CdSe in Fm-3m, cubic (+2% (001) biaxial strain) was studied in GGA-PBEsol (remark: without LO-TO splitting), where its highest phonon wavenumber at q = 0 (without LO–TO splitting) equals 123 cm⁻¹. In experiments on unstrained CdSe (wurtzite, P63mc), the zone-centre TO phonon is 174.8 cm⁻¹ (single crystal, 300 K, 785 nm excitation, Raman scattering).
ordered KSe<sub>0.75</sub>S<sub>0.25</sub> in P3m1, trigonal was studied in rev-vdW-DF2, where its E<sub>form</sub> equals -0.99 eV per atom.
Cu<sub>3</sub>SbS<sub>4</sub> in P-43m, cubic was studied in r²SCAN, where its average volume per atom equals 19.4 Å³/atom. In the lab, Cu3SbS4 (I-42m) shows a volume of 19.49 Å³/atom (diffraction).
Within r²SCAN, ordered Mg<sub>0.75</sub>Cd<sub>0.25</sub>Ge<sub>2</sub> in R-3m, rhombohedral is found to have a volumetric mass density of 4.989 g/cm3, a ⟨d<sub>NN</sub>⟩ of 2.642 Å, a unit-cell parameter a of 7.853 Å, a lattice parameter c of 14.33 Å, an average distance between Mg and its 8 nearest neighbours of 2.909 Å and an average distance between Cd and its 8 nearest neighbours of 2.949 Å.
OsAsSb in Pmn21 was studied in GGA-PBEsol, where its hole conductivity effective mass (directional harmonic mean) equals 0.682 m0, its VRH shear modulus G equals 107.3 GPa, its Hill Young's modulus E<sub>H</sub> equals 263.8 GPa, its ν<sub>H</sub> equals 0.230 and its polycrystalline longitudinal elastic wave velocity v<sub>l</sub> equals 5.211 km/s.
Within SevenNet-l3i5 (machine-learned potential), Pd4S in P-421c (-1% uniaxial strain along [110]) (remark: without LO-TO splitting) is found to have a highest phonon wavenumber at q = 0 (without LO–TO splitting) of 268 cm⁻¹.
Within HSE, YCa<sub>2</sub>S<sub>3</sub> in P-3m1, trigonal (ε = +3% along [0001], all other strain components zero) is found to have a density of states within about 0.2 eV of the Fermi energy of 0.202 states/eV per atom, an elastic strain energy of 7.559 meV/atom and a tension-positive uniaxial stress of 3.583 GPa.
Within GGA-PBEsol, ordered Ge<sub>0.25</sub>Si<sub>0.75</sub>O<sub>2</sub> in C2/m, monoclinic is found to have a K<sub>0</sub> of 277 GPa.
Within WC, ordered Mg<sub>0.5</sub>Cd<sub>0.5</sub>S in P-4m2, tetragonal (remark: doubtful: it includes the strain energy of another functional's geometry) is found to have an E<sub>mix</sub> (ref. MgS and CdS, both F-43m) of -0.116 meV/atom.
CuIrZr in Cmcm, orthorhombic (pressure: 20 GPa) was studied in HSE, where its density of states within about 0.2 eV of the Fermi energy equals 0.456 states/eV per atom.
AuW in Cmme, orthorhombic (at the lattice parameters of NbAu) was studied in HSE, where its wavenumber of the lowest-lying optical phonon at the Brillouin zone centre (negative if imaginary) equals -81.39 cm⁻¹.
Within DSH, cubic KBH4 in F-43m is found to have a theoretical VBM–CBM gap of 9.96 eV.
Within GGA-PBEsol, Zr2AlN in R-3m is found to have a K<sub>0</sub> of 147 GPa.
Within HSE, ScIrGa2 in Cmcm (+3% uniaxial strain along [010]) is found to have an average volume per atom of 17.0 Å³/atom.
ZrTaV2Ge2 in P4mm was studied in GGA-PBEsol, where its density of states within about 0.4 eV of the Fermi energy equals 0.493 states/eV per atom and its maximum zone-centre vibrational frequency of the computational cell equals 332.4 cm⁻¹.
Within HSE, PtCs<sub>2</sub>Cl<sub>2</sub>Br<sub>2</sub> in Pmm2, orthorhombic (-3% (001) biaxial strain) is found to have a theoretical min. direct gap of 3.338 eV, an elastic strain energy of 5.231 meV/atom and a mean in-plane normal stress in the tension-positive convention of -0.717 GPa.
Within GGA-PBEsol, HgIn<sub>4</sub>SeTe<sub>2</sub> in P2/m, monoclinic is found to have a wavenumber of the lowest-lying optical phonon at the Brillouin zone centre (negative if imaginary) of 28.11 cm⁻¹.
ordered CsO<sub>4</sub>I<sub>0.5</sub>Br<sub>0.5</sub> in I-4m2, tetragonal (+1.5% (001) biaxial strain) was studied in r2SCAN+D3(BJ)-ATM, where its theoretical VBM–CBM gap equals 3.34 eV.
Within SevenNet-0 (machine-learned potential), CdAgBi in P63mc (remark: without LO-TO splitting) is found to have a highest phonon wavenumber at q = 0 (without LO–TO splitting) of 100 cm⁻¹.
Within PET-OMat-S (machine-learned potential), BeLiAs in P4/nmm, tetragonal (-3% (100) biaxial strain) is found to have a κ<sub>l</sub>,avg (300 K) of 12.23 W/mK, a κ<sub>lat</sub> ⊥ c at 300 K of 14.29 W/mK, a lattice thermal conductivity in the c direction at 300 K of 8.106 W/mK and an average lattice thermal conductivity of the isotopically pure crystal at 300 K of 12.26 W/mK.
Within HSE, LiNaKAs in R3m, rhombohedral (at the lattice parameters of KNaLiP) is found to have a theoretical VBM–CBM gap of 0.51 eV.
AlTe in Fm-3m, cubic was studied in rev-vdW-DF2, where its average volume per atom equals 25.1 Å³/atom.
RuNb<sub>3</sub> in Fm-3m, cubic was studied in HISS (remark: doubtful: it includes the strain energy of another functional's geometry), where its energy relative to the P4/mmm phase equals 46.19 meV/atom.
Within r²SCAN, MgCa<sub>2</sub>NP in P4/mmm, tetragonal is found to have an E<sub>form</sub> of -1.11 eV per atom.
VNO<sub>2</sub>F<sub>6</sub> in Cmmm, orthorhombic was studied in r2SCAN+D3(BJ), where its E<sub>form</sub> equals -2.01 eV per atom.
Within rSCAN, SnScAl<sub>2</sub> in P4/mmm, tetragonal (remark: doubtful) is found to have a mean Fermi velocity ⟨v<sub>F</sub>⟩ of 6.337 10⁵ m/s.
Within r²SCAN, KRbH2F4 in I422 (remark: without LO-TO splitting) is found to have a highest phonon wavenumber at q = 0 (without LO–TO splitting) of 1367 cm⁻¹.
Within HSE, Ga<sub>2</sub>Mg in P-62m, hexagonal is found to have a theoretical VBM–CBM gap of 0.00 eV.
Within RS-DDH, SnLa<sub>2</sub>BaO<sub>6</sub> in R3, rhombohedral is found to have a theoretical min. direct gap of 5.773 eV.
ordered Ba<sub>0.5</sub>Sr<sub>1.5</sub>BiInS<sub>5</sub> in Cm, monoclinic was studied in GGA-PBEsol, where its low-frequency dielectric constant equals 23.0.
Within r²SCAN, InTi<sub>2</sub>C MAX phase (+3.6% (10-10) biaxial strain) is found to have an average volume per atom of 15.9 Å³/atom.
Ba3Ca3Bi2SbH3 in R32 was studied in DFT-LDA, where its average volume per atom equals 27.1 Å³/atom.